DFT results

Formula & Space group & Case & Method & Remark & Result & measured \\
\hline
CdZn4SSe4 & Imm2 & +1.2% shear strain between [001] and [100] & Stillinger-Weber (force field) & - & strain energy per atom 0.366 meV/atom; σ$_{shear}$ 0.432 GPa & - \\
ordered WS$_{1.5}$Se$_{0.5}$ & No. 25 & - & PET-OMat-S+D3(BJ) (machine-learned potential) & - & ΔH$_{f}$ -0.85 eV/atom & - \\
CuAlO2 & P3m1 & - & GGA-PBE & - & mean atomic volume 11.5 Å³/atom & CuAlO2 (R-3m): volume 10.04 Å³/atom (diffraction) \\
AlMo$_{2}$ & No. 139 & in the Cr$_{2}$Al lattice & r²SCAN & - & N(E) within ~0.2 eV of E$_{F}$ 0.932 states/eV per atom; average band velocity magnitude at E$_{F}$ 3.315 10⁵ m/s & - \\
MnOsSn & P63/mmc & - & r²SCAN & doubtful: it includes the strain energy of another functional's geometry & ΔH$_{f}$ 0.21 eV/atom & - \\
EuPdNiAs2 & P4/nmm, tetragonal & same cell size and shape as EuPdPtAs2 & GGA-PBE & - & largest single-site spin moment (m$_{max}$) 6.507 μB & - \\
wurtzite gallium phosphide & - & - & PBE+D2 & without LO-TO splitting & maximum zone-center phonon frequency (no LO-TO splitting) 378 cm^-1 & GaP (zinc blende, F-43m): highest zone-centre phonon 367 cm⁻¹ (Raman spectroscopy) \\
ordered WSe$_{1.5}$Te$_{0.5}$ & No. 31 & - & LDA & - & theoretical E$_{gap}$ 0.80 eV & - \\